{"compound": "orthorhombic Al3InO4", "space_group": "No. 38", "method": "HISS", "calculated bandgap energy [eV]": 3.33}
{"compound": "ScTaC2", "space_group": "R3m", "method": "DFT (LDA)", "calculated bandgap energy [eV]": 0.00}
{"compound": "CdTlF6", "space_group": "R-3", "method": "DFT (LDA)", "calculated bandgap energy [eV]": 0.00}
{"compound": "monoclinic CsTlIn2Cl4", "space_group": "No. 10", "method": "TASK", "calculated bandgap energy [eV]": 3.88}
{"compound": "trigonal InGaPAs", "space_group": "No. 156", "system": "+0.8% biaxial strain in the (10-10) plane", "method": "r²SCANh", "calculated bandgap energy [eV]": 0.84}
{"compound": "NiCu3Ga2", "space_group": "P-3m1", "method": "PBEsol+DMFT", "calculated bandgap energy [eV]": 0.00}
{"compound": "orthorhombic ZnGeN2", "space_group": "Pna21", "system": "+2.25% biaxial strain in the (001) plane", "method": "DFT-HSE06", "calculated bandgap energy [eV]": 3.07, "observed": "unstrained ZnGeN2 (orthorhombic, Pna21): band gap = 3.3 eV"}
{"compound": "monoclinic Cu2CdSnSSe3", "space_group": "No. 8", "system": "+1% uniaxial strain along [010]", "method": "DFT-HSE06", "calculated bandgap energy [eV]": 0.80}
{"compound": "ZrSe2I2", "space_group": "C2/m", "method": "DFT (LDA)", "calculated bandgap energy [eV]": 1.07}
{"compound": "Cd2SnPbGe2P2As2", "space_group": "P1", "method": "DFT-PBEsol", "calculated bandgap energy [eV]": 0.00}
{"compound": "tetragonal Li3NbO4", "space_group": "No. 139", "method": "GW (G0W0 from PBEsol)", "calculated bandgap energy [eV]": 2.83}
{"compound": "L12 PtNi3", "space_group": "Pm-3m", "system": "+1.5% biaxial strain in the (001) plane", "method": "WC", "calculated bandgap energy [eV]": 0.00}
{"compound": "rhombohedral CaPtAuIn", "space_group": "No. 160", "method": "DFT-HSE06", "calculated bandgap energy [eV]": 0.00}
{"compound": "CuZn5", "space_group": "R32", "method": "DFT-HSE06", "calculated bandgap energy [eV]": 0.00}
{"compound": "monoclinic Mo2W2Se7S", "space_group": "No. 8", "system": "-1% uniaxial strain along [001]", "method": "HSE06+D3(BJ)", "calculated bandgap energy [eV]": 1.36}
{"compound": "monoclinic Mg2Ge4Te3Se3", "space_group": "No. 8", "method": "r²SCANh+SOC", "calculated bandgap energy [eV]": 0.96}
{"compound": "monoclinic Cs2KInCl4", "space_group": "No. 10", "method": "DSH+SOC", "calculated bandgap energy [eV]": 5.49}
{"compound": "orthorhombic Mg4MnSe2Te3", "space_group": "No. 44", "method": "HISS", "remark": "not the ground state", "calculated bandgap energy [eV]": 2.86}
{"compound": "trigonal In2AlSb3", "space_group": "No. 156", "method": "DFT-HSE06", "calculated bandgap energy [eV]": 0.79}
{"compound": "tetragonal Ba2CdWO6", "space_group": "No. 87", "method": "DFT-r2SCAN", "calculated bandgap energy [eV]": 3.59}
{"compound": "tetragonal TaMo8", "space_group": "No. 139", "system": "+2.25% shear strain between [001] and [100]", "method": "optB88-vdW", "calculated bandgap energy [eV]": 0.00}
{"compound": "ZrTe", "space_group": "P-6m2", "method": "HISS", "calculated bandgap energy [eV]": 0.00}
{"compound": "tetragonal Al5P4As", "space_group": "No. 82", "system": "at 2 GPa", "method": "DFT-r2SCAN", "calculated bandgap energy [eV]": 1.84}
{"compound": "rhombohedral TiZr4", "space_group": "No. 166", "method": "DFT-HSE06", "calculated bandgap energy [eV]": 0.00}
{"compound": "monoclinic GeSnS2Se2", "space_group": "No. 8", "system": "on the lattice of ZrSnS2Se2", "method": "HSE06+D3(BJ)", "calculated bandgap energy [eV]": 1.13}
{"compound": "geikielite (MgTiO3)", "space_group": "R-3", "method": "HSE03", "calculated bandgap energy [eV]": 5.05, "observed": "band gap = 3.7 eV (geikielite)"}
{"compound": "monoclinic SrRu2S4O2", "space_group": "No. 5", "system": "-1% biaxial strain in the (001) plane", "method": "DFT-HSE06", "calculated bandgap energy [eV]": 0.00}
{"compound": "hexagonal MoO3", "space_group": "No. 173", "method": "LC-ωPBE", "calculated bandgap energy [eV]": 9.36, "observed": "MoO3 (orthorhombic alpha-MoO3, Pnma): band gap = 3.2 eV"}
{"compound": "tetragonal Zn2OS", "space_group": "No. 122", "method": "DFT-PBEsol", "calculated bandgap energy [eV]": 1.16, "observed": "ZnO0.5S0.5 (alloy): band gap = 2.6 eV (film)"}
{"compound": "cubic ZnPtSb", "space_group": "No. 216", "method": "DFT-HSE06", "calculated bandgap energy [eV]": 0.00}
{"compound": "ZrTaAg", "space_group": "P4/nmm", "method": "DFT (LDA)", "calculated bandgap energy [eV]": 0.00}
{"compound": "tetragonal ZnInAlSe4", "space_group": "No. 82", "method": "DD-RSH-CAM", "calculated bandgap energy [eV]": 2.87}